DFT results

Task: estimate the vdW-DF2, Reuss's bound, as under hydrostatic pressure result for buetschliite (K<sub>2</sub>Ca(CO<sub>3</sub>)<sub>2</sub>).
Answer: bulk modulus 46 GPa
In experiments on it, the bulk modulus is 46.9 GPa (single crystal, 295 K, single-crystal and powder synchrotron XRD in a diamond anvil cell).